Computed values

We ran r2SCAN+rVV10 on PdRhTe3 in No. 186 and found that its ρ_calc is 8.64 g/cm³, its atomization energy per atom is 3.92 eV per atom and its total density of states (TDOS) at EF is 0.485 per eV per atom. We ran rev-vdW-DF2 on YAgS4 in No. 125 and found that its V/N is 19.5 Å³ per atom. We ran r²SCAN on Rh2O3(II)-type Al2O3 and found that its ρ_calc is 4.07 g/cm³, its energy relative to competing phases is 101 meV atom⁻¹ and its atomization energy per atom is 6.35 eV per atom. Experimentally, Al2O3 (phase not stated) has a density of 3.97 g/cm³ (298 K, fibers) and a cohesive energy of 728.32 kcal/mol (0 K). We ran HSE on Ba12Lu22AgInO48 in P1 and found that its calculated Eg is 1.57 eV. When Fe7Co2 in P-3m1 is calculated with r²SCAN, the ρ_calc is 8.19 g/cm³, the energy relative to competing phases is 11 meV atom⁻¹, the atomization energy per atom is 4.79 eV per atom and the total density of states (TDOS) at EF is 0.33 per eV per atom. We ran r²SCAN on MgCu2-type BaPd2 and found that its ρ_calc is 9.04 g/cm³, its energy relative to competing phases is -73 meV atom⁻¹, its atomization energy per atom is 4.06 eV per atom and its total density of states (TDOS) at EF is 0.19 per eV per atom. We ran r²SCAN on Zr3As(1 2 0) surface in No. 86 and found that its work function Φ is 3.53 eV. We ran r²SCAN on Zr3Pb2N2 in No. 166 and found that its formation energy is -1.12 eV per atom. When BaCa8Y4Hf16Cu6Te12Se in No. 123 is calculated with r²SCAN, the net spin moment is 0.00 μ_B/atom. We ran r²SCAN on Ba2Cu5Si2(1 0 1) surface in No. 12 and found that its specific surface energy is 0.84 J m⁻². When Hf2ZrOs4Ir2Al2Si(10-14) surface in No. 164 is calculated with r²SCAN, the specific surface energy is 2.50 J m⁻². We ran r²SCAN on the (101) surface of NiRhBi4 in P2/m (no spin) and found that its specific surface energy is 0.78 J m⁻². We ran r2SCAN+rVV10 on Pb3SnTe4 in Pm-3m and found that its net spin moment is 0.00 μ_B/atom. When Ni3Sb in No. 221 is calculated with r²SCAN, the V/N is 12.6 Å³ per atom. Experiment gives Ni3Sb (Pmmn) a volume of 13.02 Å³/atom (diffraction). We ran HSE on Cu4CdZnGe2O8 in Pbcm and found that its calculated Eg is 1.81 eV. When Mn3Co4Si in No. 139 is calculated with r²SCAN, the root mean square Fermi velocity is 2.47 10⁵ m/s, the ωp (E ∥ a) is 2.78 eV, the b-axis plasma energy ħω_p is 2.78 eV and the ωp,c is 2.94 eV. When KCoB3O6 in No. 20 is calculated with r²SCAN, the maximum local moment m_max is 2.39 μB, the μ0M is 0.00 T and the energy gain of the FM state over the most stable alternative spin configuration is -19 meV per magnetic atom. We ran r²SCAN on LuHf2Os6(10-11) surface in No. 166 and found that its work function Φ is 3.72 eV. We ran r²SCAN on Co3Pt7Ga2 in No. 71 and found that its maximum local moment m_max is 2.23 μB, its μ0M is 0.51 T, its magnitude of the spin polarisation P at the Fermi energy is 40 % and its energy gain of the FM state over the most stable alternative spin configuration is 57 meV per magnetic atom. When Ba2RhHO2 in Immm is calculated with r²SCAN, the V/N is 16.8 Å³ per atom. We ran r2SCAN+rVV10 on CH3NH3TlGe2Cl5F in No. 1 and found that its formation energy is -0.86 eV per atom. When AgVMoTeO8 in P-1 is calculated with r²SCAN, the formation energy is -1.71 eV per atom. When Li2FeO3 in No. 12 is calculated with r2SCAN+U, the K0 is 106 GPa. When the (101) surface of Sc3Ge6SbTe12 in P-1 is calculated with r2SCAN+rVV10, the specific surface energy is 0.43 J m⁻². We ran HSE on sulvanite-type Cu3NbTe4 and found that its calculated direct band gap is 2.03 eV. When Li3Zn4NbS8 in No. 3 is calculated with HSE, the calculated Eg is 2.89 eV. When Hf7OsO16 in No. 1 is calculated with HSE, the calculated electronic band gap Eg with SOC included is 2.71 eV. When the (021) surface of CaY3CuAu3Si4 in Cmcm is calculated with r²SCAN, the specific surface energy is 1.09 J m⁻². We ran a search for surface states (r2SCAN) on ZnAl2P2S in No. 31 and found that its calculated part of the energy gap Eg taken up by surface states is 0.09 eV, its calculated in-gap extent of occupied surface states above the bulk VBM is 0.00 eV and its calculated extension of empty surface states into the gap from the conduction band edge is 0.09 eV. When the (031) surface of Ta29AsN50 in Amm2 is calculated with r²SCAN, the specific surface energy is 1.53 J m⁻². We ran r²SCAN on Na2Si2O5 in No. 56 and found that its ρ_calc is 2.46 g/cm³, its energy relative to competing phases is 16 meV atom⁻¹ and its atomization energy per atom is 5.57 eV per atom. In the lab, Na2Si2O5 (natrosilite (β), P21/c) shows a density of 2.51 g/cm³ (calculated from X-ray cell). When Na2PaBr6 in Pnnm is calculated with r2SCAN+rVV10, the V/N is 32.1 Å³ per atom.